Calculated properties

[GGA-PBEsol] monoclinic platinum silicide (space group C2/m): cell volume per atom = 15.5 A^3/atom; vs measured: PtSi (Pnma): volume 14.79 Å³/atom (diffraction)
[rSCAN] trigonal ZrHf3C2Te2 (space group P3m1) (remark: doubtful: it includes the strain energy of another functional's geometry): E_f = -1.02 eV/atom
[r2SCAN+D3(BJ)] monoclinic C2P2O6S2 (space group C2/c), under 6 GPa pressure: cell volume per atom = 12.5 A^3/atom
[HISS] LaHgGa (space group P63/mmc), on the lattice of LaZnGa: calculated bandgap energy = 0.00 eV
[PET-OMAD-S (machine-learned potential)] tetragonal AgAuSc (space group P4/mmm): cell volume per atom = 17.8 A^3/atom
[r²SCAN] SrGa2 (space group P6/mmm): D(E) averaged from about 0.2 eV below to about 0.2 eV above EF = 0.384 states/eV per atom, Fermi velocity averaged over the Fermi surface = 6.081 10⁵ m/s, Voigt–Reuss–Hill shear modulus = 37.51 GPa, VRH-averaged elastic modulus E = 89.53 GPa, second-order elastic constant C11 = 119.6 GPa, second-order elastic constant C12 = 27.61 GPa
[MACE-MPA-0 (machine-learned potential)] tetragonal PtCo4Ir2GeSi4 (space group I4mm): cell volume per atom = 12.1 A^3/atom
[SevenNet-l3i5 (machine-learned potential)] cubic InCd3 (space group Pm-3m), +2.4% (001) biaxial strain: cell volume per atom = 24.4 A^3/atom